Simulation summary

At the revPBE level, Au3PdSn4 (P-3m1) shows a bulk modulus of 69 GPa. According to r²SCAN, Al1 O4 V2 (Fd-3m, #227) (initial structure: Imma) (remark: not the ground state; doubtful: the cell's symmetry or starting geometry may have kept it from a lower structure) has an energy of formation of -2.81 eV per atom. At the vdW-DF-C09 level, YHf2Zr (P-6m2) shows a lowest optical phonon at the zone centre (negative if imaginary) of 50.76 cm⁻¹. At the GGA-PBEsol level, Ga1 In2 P3 (I-4m2, #119) (-1% (110) biaxial strain) (remark: without LO-TO splitting) shows a top optical phonon of 344 cm⁻¹. At the rVV10 level, Mo1 Ru11 (R32, #155) shows a calculated band gap of 0.00 eV. At the vdW-DF-C09 level, Cd1 Hg1 S1 Te1 (P3m1, #156) (remark: without LO-TO splitting) shows a top optical phonon of 266 cm⁻¹. At the r²SCAN level, ordered Mg0.5Hg0.5S (R3m, #160) shows a hole mass (harmonic mean over directions) of 0.353 m_e. According to GGA-PBE, Al1 Cd1 In1 O4 (Imma, #74) (+4.5% (001) biaxial strain) has a volume of 12.9 Å³ per atom. Measurements on O3 W1 (P21/c) find a volume of 13.22 Å³/atom (diffraction). According to r²SCAN, O3 W1 (Cmcm, #63) has a volume of 14.0 Å³ per atom. At the GGA-PBEsol level, Al1 Ga1 In2 S6 (P-6m2, #187) shows a hole mass (harmonic mean over directions) of 0.801 m_e, a shear modulus (Hill average) of 30.07 GPa, a Young's modulus (Hill average) of 80.47 GPa, an elastic constant C11 of 117.0 GPa and an elastic constant C12 of 82.73 GPa. According to optB88-vdW, H4 O3 Sr1 (Pmc2_1, #26) (remark: doubtful) has a hole mass (harmonic mean over directions) of 2.916 m_e. At the GGA-PBE level, Cu4 O8 Si1 Sn1 (P2/m, #10) shows a density of states within about 0.4 eV of the Fermi level of 0.554 states/eV per atom. According to GGA-PBE, a 2D slab of Hf1 O2 S3 Se1 Zr1 (both in-plane lattice constants changed by +1%) (remark: doubtful) has an electron affinity of 3.98 eV. In the lab, Co (Fm-3m) shows a volume of 11.17 Å³/atom (diffraction). According to optB86b-vdW, β-Co has a volume of 10.6 Å³ per atom. According to r2SCAN+D3(BJ), In6P5As (C222) (remark: doubtful: it includes the strain energy of another functional's geometry) has an energy of formation of -0.36 eV per atom. According to HSE06@PBE, Ga2AlAs3 (P3m1) (P3m1 order with 17% unlike pairs) has a calculated smallest direct gap of 1.246 eV. According to SevenNet-0 (machine-learned potential), B1 Hf1 Pt6 Zr1 (P4mm, #99) has an energy of formation of -0.91 eV per atom. Measurements on O4 Ta1 Y1 (phase not stated) find an optical gap of 5.1 eV (undoped, absorption and luminescence spectra). According to GW (G0W0 from PBE), O4 Ta1 Y1 (P-4m2, #115) has a calculated band gap of 3.66 eV. At the GGA-PBE level, Al1 In1 O3 (P6_3/mmc, #194) (+1% (10-10) biaxial strain) shows a mean electron mass of 0.26 electron masses. According to MACE-MPA-0 (machine-learned potential), Ge3 Pb1 Se3 Te1 (P4/mmm, #123) has a bulk modulus of 51 GPa. At the GGA-PBEsol level, CdZn3O4 (P3m1) (remark: without LO-TO splitting) shows a top optical phonon of 564 cm⁻¹. At the GGA-PBEsol level, YNi2B2C (I4/mmm) shows a volume of 10.6 Å³ per atom. According to RPBE, MnNiSSe (Pmc21) (+1% uniaxial strain along [100]) has a net moment of 0.76 μB per atom. At the PET-OMAD-S+D3(BJ) (machine-learned potential) level, ordered GaTe0.25Se0.75 (P3m1, #156) (ε_[1-100] = -0.75%, uniaxial) shows an energy relative to the unstrained cell of 0.311 meV/atom and a uniaxial stress, positive in tension of -0.574 GPa. Experiment gives NbN (Fm-3m) a volume of 10.47 Å³/atom (diffraction). At the AM05 level, NbN (Fm-3m) shows a volume of 10.5 Å³ per atom. At the GGA-PBEsol level, Ga1 N5 Sc3 Y1 (R3m, #160) shows an energy of formation of -1.62 eV per atom. According to PBE+D3(BJ), O2 Sb1 Tl1 (P4mm, #99) has a lattice constant a of 3.801 Å, a lattice constant c of 5.164 Å, a density of 7.973 g/cm³, a mean distance to the nearest neighbour of 2.214 Å, a shortest distance from Tl to its first shell of neighbours of 2.534 Å and a longest distance from Tl to its first shell of neighbours of 2.534 Å. At the GGA-PBE level, Hf2TiGeSi4 (Pm) (+2.4% uniaxial strain along [010], other dimensions held) shows a density of states within about 0.2 eV of the Fermi level of 0.473 states/eV per atom, an energy relative to the unstrained cell of 5.780 meV/atom and a uniaxial stress, positive in tension of 4.428 GPa. When unstrained TiO2 (rutile, P42/mnm) is measured, the density is 4.25 g/cm³ (synthetic). When unstrained TiO2 (tP6, P42/mnm) is measured, a = 4.59 Å. According to GGA-PBEsol, rutile TiO2 (P4_2/mnm, #136) (-2% (001) biaxial strain) has a lattice constant a of 4.502 Å, a lattice constant c of 2.985 Å, a density of 4.384 g/cm³, a mean distance to the nearest neighbour of 1.935 Å, a shortest distance from O to its first shell of neighbours of 1.935 Å and a longest distance from O to its first shell of neighbours of 1.946 Å. At the GGA-PBE level, a sheet of W2Se3Te (remark: doubtful) shows an electron affinity of 3.35 eV. According to PET-OMat-S (machine-learned potential), Al1 Ga4 P2 Sb3 (R3m, #160) has an energy of formation of -0.19 eV per atom. At the r²SCAN level, Hf1 O6 Sn1 Zn2 (R3, #146) (+1.5% shear deformation between [0001] and [11-20]) shows a mean electron mass of 0.30 electron masses.